Simulation summary

VTiSi2 in P21/m by DFT (PBE) -> V/N 14.1 Å^3/atom
layered hexagonal AlN by DFT (PBEsol) -> V/N 9.8 Å^3/atom [measured: AlN (P63mc): volume = 10.43 Å³/atom (diffraction)]
CsTlF3 in Pm-3m, #221 by DFT (PBE) -> V/N 21.9 Å^3/atom
rhombohedral BiFeO3 in R3c by PET-OMat-S (machine-learned potential) (remark: not the ground state) -> V/N 12.9 Å^3/atom [measured: volume = 12.36 Å³/atom (296 K, diffraction)]
Sn3Ge3Si6N16 in P1, #1, -0.75% biaxial strain in the (010) plane by PET-OMat-S+D3(BJ) (machine-learned potential) -> V/N 12.2 Å^3/atom
Mg2GeSiO6 in Cc, #9 by DFT (PBE) -> V/N 11.7 Å^3/atom
Mg2ZrSiO6 in R3, #146 by rigid-ion Morse (force field) -> V/N 10.5 Å^3/atom
MoS3 in P21/m, #11 by rVV10 -> V/N 24.3 Å^3/atom